First-principles data

r2SCAN, with a whole hole run on orthorhombic TiGeSi in Cmcm, orthorhombic, element: Si, hole: whole finished: first inflection point of the Si K-edge with a full core hole = 1839.4 eV, position of the first Si K-edge XANES peak (full core hole) = 1843.3 eV, cross-section σ at the first silicon K-edge NEXAFS peak with a full 1s hole = 0.204 Mb, photon energy of the most intense Si 1s NEXAFS resonance with a full core hole = 1843.3 eV
r2SCAN+rVV10 run on zinc telluride finished: average volume per atom = 28.1 Å^3/atom; vs experiment: volume 28.22 Å³/atom (diffraction)
r2SCAN run on orthorhombic V4O9 in Pnma, orthorhombic finished: ΔH_f = -2.55 eV atom⁻¹
G0W0 with spin-orbit coupling run on monoclinic dialuminum tritelluride in Cc, monoclinic finished: calculated band gap = 2.52 eV; vs experiment: Al2Te3 (hexagonal, P63mc): band gap 2.3 eV